Calculated properties

MACE-MPA-0 (machine-learned potential) run on HfNbTi2O8 [C2/m] (remark: without LO-TO splitting) finished: top zone-centre optical mode = 651 cm-1
DFT-PBE run on RuOS [Pmn21] (remark: doubtful: it includes the strain energy of another functional's geometry) finished: E_f = -0.68 eV atom⁻¹
HSE06@PBE run on HfZrO4 [Pc], +1.5% biaxial strain in the (001) plane finished: calculated band gap Eg = 5.61 eV
DFT-PBE run on InGaN2 [P3m1] finished: average volume per atom = 13.9 Å^3/atom
PET-OMAD-S (machine-learned potential) run on In3BP4 [R3m] finished: Voigt–Reuss–Hill shear modulus = 28.62 GPa, Hill Young's modulus EH = 75.96 GPa, c11 = 100.3 GPa, c12 = 56.71 GPa, c13 = 47.12 GPa, c33 = 166.8 GPa
PBE+D3(BJ) run on AgZn [P4/mmm] finished: average volume per atom = 15.3 Å^3/atom; vs measured: AgZn (Pm-3m): volume = 15.72 Å³/atom (diffraction)
DFT-PBEsol run on KZn2BO3Cl2 [R32] finished: average volume per atom = 20.3 Å^3/atom
DFT-r2SCAN run on GaAlSb2 [Cm] finished: electron effective mass = 0.08 m_0
MACE-MPA-0 (machine-learned potential) run on LiIn [Pm-3m] finished: E_f = -0.29 eV atom⁻¹
rigid-ion Morse (force field) run on cuprite (Cu2O), +3% uniaxial strain along [111], other dimensions held finished: strain energy = 4.828 meV atom⁻¹, uniaxial stress (+ tensile, − compressive) = 3.911 GPa
PET-MAD-S 1.6 (machine-learned potential) run on Mg2SnGeN4 [Pc], +2% uniaxial strain along [001] finished: average volume per atom = 13.0 Å^3/atom
DFT-PBEsol run on hcp Sn [P63/mmc] finished: average volume per atom = 26.1 Å^3/atom; vs measured: Sn (I41/amd): volume = 27.05 Å³/atom (diffraction)
rigid-ion Morse (force field) run on sillimanite (Al2SiO5) [Pnma], -1.5% biaxial strain in the (100) plane finished: average volume per atom = 9.9 Å^3/atom; vs measured: unstrained Al2SiO5 (Pnma): volume = 10.38 Å³/atom (298 K, diffraction)
DFT-PBEsol run on Heusler MnNi2Sn finished: total magnetic moment per atom = 0.99 μ_B/atom; vs measured: saturation moment per atom = 1.02 μB
RPBE run on ScAlN2 [P4/mmm], +2% uniaxial strain along [100] (remark: without LO-TO splitting) finished: top zone-centre optical mode = 611 cm-1
PW91 run on CaPbHf2O6 [P4/mmm] (remark: doubtful) finished: directional harmonic mean hole mass ⟨1/mh*⟩⁻¹ = 1.867 m_0